{"compound": "BPt6Y2", "space_group": "#225", "method": "DFT-HSE06", "V/N [Å3/atom]": 16.2}
{"compound": "Heusler MnNi2Sb", "space_group": "#225", "experiment": "volume 13.50 Å³/atom (diffraction)", "method": "DFT-r2SCAN", "V/N [Å3/atom]": 13.7}
{"compound": "β-Ge2Mo", "experiment": "Ge2Mo (Pnma): volume 15.65 Å³/atom (diffraction)", "method": "DFT-r2SCAN", "V/N [Å3/atom]": 15.0}
{"compound": "CoFe2Pt3", "space_group": "#65", "system": "under 5 GPa pressure", "method": "DFT-PBEsol", "V/N [Å3/atom]": 13.0}
{"compound": "HI", "space_group": "Pnma", "experiment": "HI (C2/c): volume 28.91 Å³/atom (diffraction)", "method": "rev-vdW-DF2", "V/N [Å3/atom]": 27.7}
{"compound": "Heusler MnCo2Si", "space_group": "Fm-3m", "system": "-1% biaxial strain in the (111) plane", "experiment": "unstrained MnCo2Si (Fm-3m): volume 11.09 Å³/atom (diffraction)", "method": "PET-OMat-S (machine-learned potential)", "V/N [Å3/atom]": 11.0}
{"compound": "Co4Ni", "space_group": "#71", "system": "biaxially strained by +1.6% in the (100) plane", "method": "DFT-PBEsol", "V/N [Å3/atom]": 10.6}
{"compound": "BiNi3", "space_group": "#139", "method": "DFT-HSE06", "remark": "doubtful: it relaxed to a cell whose proportions differ from the given one's by over 8%", "V/N [Å3/atom]": 13.4}
{"compound": "Ge2NiY", "space_group": "#63", "system": "biaxially strained by +1% in the (010) plane", "method": "PET-OMAD-S (machine-learned potential)", "V/N [Å3/atom]": 17.4}
{"compound": "CoCu3Ir4Sr8", "space_group": "#160", "method": "DFT-r2SCAN", "remark": "doubtful", "V/N [Å3/atom]": 31.3}
{"compound": "AgAl5BaNi", "space_group": "#12", "system": "+0.75% [010] uniaxial strain", "method": "DFT-PBEsol", "V/N [Å3/atom]": 19.2}
{"compound": "As3Ga7N2Sb2", "space_group": "#160", "method": "r2SCAN+rVV10", "V/N [Å3/atom]": 20.8}